Computed values

Compound & Symmetry & Case & Method & Calculated VBM–CBM gap [eV] & lab value \\
\hline
Pb$_5$Ge$_3$O$_8$ & I4mm & - & revPBE0 & 2.3 & - \\
La$_4$Zn$_4$InGa$_3$ & Pm & - & GGA-PBEsol & 0.0 & - \\
1T-palladium diselenide & - & +1% uniaxial strain along [1-100] & HSE & 0.0 & unstrained PdSe2 (layered pentagonal, Pbca): band gap = 0.49 eV (300 K, photoconductor spectral response) \\
tetrabromomethane & I-42m & - & GW (G0W0@HSE06) & 6.3 & - \\
CdZnSSe & P6$_3$mc & +1% biaxial strain in the (10-10) plane & HSE & 2.1 & Cd0.5Zn0.5S0.5Se0.5 (wurtzite, P63mc): band gap = 2.43 eV (film, 300 K, optical transmission) \\
Ga$_3$AlBN$_5$ & R3m & - & HSE & 3.8 & - \\
Ba$_4$TiRuO$_8$ & Cmmm & -1.5% uniaxial strain along [010] & LDA & 0.0 & - \\
Zn2TlAlCl4 & Cm & on the lattice of Hg2TlAlCl4 & HSE & 1.2 & - \\
La$_2$CuAu$_3$Sn$_4$ & P-4m2 & +1.6% biaxial strain in the (110) plane & r²SCAN & 0.0 & - \\
PS3F & Pc & - & SOGGA11 & 2.4 & - \\
Y$_4$Hf$_3$Zr$_3$O$_{18}$ & Cm & at 5 GPa & BEEF-vdW & 3.0 & - \\
C5Cl8F4N2O & C2/c & - & Hartree-Fock & 14.0 & - \\
InS & I4/mmm & - & OFR2 & 0.2 & InS (orthorhombic, Pnnm): band gap = 1.9 eV \\
C10H10Br2CdN6O2 & P-1 & on the lattice of C10H10Cl2CdN6O2 & DD-r²SCANH & 4.6 & - \\
CFN & Imm2 & at 1 GPa & HSE06+D3 & 7.5 & - \\
In$_3$B$_4$N$_6$As & R3m & - & OFR2 & 0.0 & - \\